Computed values

crystal, space group, system, functional, remark, result, expt.
hydroxylated (-111)-oriented monoclinic HfO2 surface with 2.3 × 10¹⁴ terminal and 2.3 × 10¹⁴ bridging OH per cm², -, "band of the Hf-O stretch of OH bonded to Hf and Zn (mixed with the skeletal bend at Zn bonded to C and two O; one mode per cell) at the reacting site after the step O-H* + ZnEt2 → O-ZnEt* + C2H6, 1.3 nm² cell", rev-vdW-DF2, not checked against measurements; the product may have lower forms, IIR per cell (E ⊥ surface) 19 km/mol, -
Cu2O(100) with 5.6 bridging OH per nm² (a model of copper's native oxide), -, "reaction O-[C3H9Si]* + MoCl5 → O-MoCl4* + [C3H9Si]Cl at a full inhibitor layer of (dimethylamino)trimethylsilane (bound by SiMe3(NMe2) + H* → SiC3H9* + C2H7N; 2.8 per nm²), less one molecule per cell,, 1.43 nm² cell, gas at 10 Pa", transition-state theory on r2SCAN+rVV10, not checked against measurements; an unconfirmed saddle; with estimated vibrations, log10 of the pre-exponential factor for the reaction from the adsorbed state in s⁻¹ at 400 °C 12.9; log10[k(400 °C)/s⁻¹] for the adsorbed precursor state reacting -5.2, -
(111) surface of TiN with a full oxygen overlayer where the next nitrogen layer would lie and hydrogen on every third oxygen atom, -, "surface Ti atom (bonded to 3 O, and to 2 O of the adsorbate; 0.6 Å above the adsorbate-free surface's top heavy atom) beside reacted O2 (turned into HO2 (with H from the slab, on Ti)), coverage 1.08 per nm²", r2SCAN ΔSCF on r2SCAN+rVV10 geometries, "its lab check passed, but had no case like this; an idealized termination; other products may be lower", Ti 2p3/2 relative binding energy (substrate line set to zero) 1.24 eV; Ti 2p3/2 BE shift from the substrate line (initial-state part only) 1.05 eV; final-state contribution to the Ti 2p3/2 core-level shift relative to the substrate peak 0.19 eV, -
"NH_ads → H_ads + N_ads on Mo3Si(110), Si-terminated", -, -, optB88-vdW//rev-vdW-DF2, not checked against measurements, ΔE_rxn (species adsorbed separately) 0.79 eV, -
gas-phase dissociative ionization e⁻ + SiCl2(NMe2)2 → SiCl2(NMe2)⁺ + NMe2 + 2 e⁻, -, -, r2SCAN-D4//ωB97X-D3(BJ), not checked against measurements, thermochemical threshold Eth(0 K) 10.54 eV, -
tetragonal Ta, P4_2/mnm, -, DFT-r2SCAN, -, lattice parameter a 10.209 Å; lattice constant c 5.304 Å, "a = 10.194, c = 5.313 Å (tetragonal beta-uranium type, X-ray diffraction)"
diamond cubic Si, -, "Cr_Si defect, net spin 2 μB at charge 0 and 3 μB at charge -1", DFT-r2SCAN, may be a broken-symmetry spin state; one charge would lose its carrier to a band; such values missed their lab check, emission linewidth at 0 K for hole capture by the -1 charge state 0.11 eV, -
the reaction SiHOC(CH3)(CHC(CH3)(O))* → SiOC(CH3)(CHC(CH3)(O))* + H* on Ru(0001), -, -, rev-vdW-DF2, -, "breaking Si-H bond distance at the TS 2.08 Å; magnitude of the imaginary vibrational wavenumber at the saddle point, slab kept rigid 340 1/cm; net adsorbate charge at the transition state from Bader analysis -0.42 e; ZPE difference between transition state and initial state -0.07 eV", -
elementary step CH3C(C)CH3* + O* → CH3C(C)CH2* + OH* on W(110), -, -, harmonic transition-state theory on r2SCAN+rVV10//rev-vdW-DF2, the same calculation in rev-vdW-DF2 missed its lab check on barriers, "log₁₀(k1/s⁻¹), forward step, per site with θ = 1 for each adsorbed reactant, T = 200 °C 0.3; log₁₀(k1/s⁻¹), forward step, per site with θ = 1 for each adsorbed reactant, T = 300 °C 2.5; log₁₀(k1/s⁻¹), forward step, per site with θ = 1 for each adsorbed reactant, T = 400 °C 4.1; 300 °C reverse rate constant per site at unit coverages, log10(k/s⁻¹) 7.6", -
T-phase (P42/nmc) Hf0.5Zr0.5O2 (100) film with 6 layers of metal ions and vacuum on both sides, -, "indexed on a 3.6 × 3.6 × 5.2 Å cell, Hf and Zr in alternate planes, bare", HSE06 on r2SCAN+rVV10 geometries, not checked against measurements, energy of the parent bulk crystal relative to the bulk monoclinic (P21/c) phase 124.3 meV per cation, -
a-SiO2 with an OH site density of 4.1 sites/nm², -, "reaction MeSO3H → O3SMe* + H* (by O-H scission, opening one of the surface's Si-O bonds; MeSO3H = methanesulfonic acid), 1.45 nm² cell, gas at 10 Pa", transition-state theory on rev-vdW-DF2//r2SCAN+rVV10, "this method missed its lab check on sticking probabilities; a lower path may exist; one patch of a glass that a learned potential made; the product can fall back, so it assumes a further step that takes 1 s; the slab has a lower form; with estimated vibrations", "log10 of net reaction events per site per second at 150 °C, disregarding competing reactions -4.2; log10 of net reaction events per site per second at 250 °C, disregarding competing reactions -5.8; log10 of net reaction events per site per second at 350 °C, disregarding competing reactions -7.5; log10 of net reaction events per site per second at 450 °C, disregarding competing reactions -8.7", -
wurtzite GaN, P63mc, "interstitial Pd, in the growth that favours it most, with chemical potentials relative to the elements of -1.05 eV for Pd", r2SCAN with HSE06 band edges, a lower state may be missing; an unsure finite-size correction; not checked against measurements, defect formation energy of the +3 charge state for EF at the valence band edge 5.16 eV, -